CsThMo2O8Cl (P21/c): theory against experiment

Volume
- calculated, r2SCAN: 19.35 Å³/atom
- expt.: 18.84 Å³/atom (100 K, diffraction)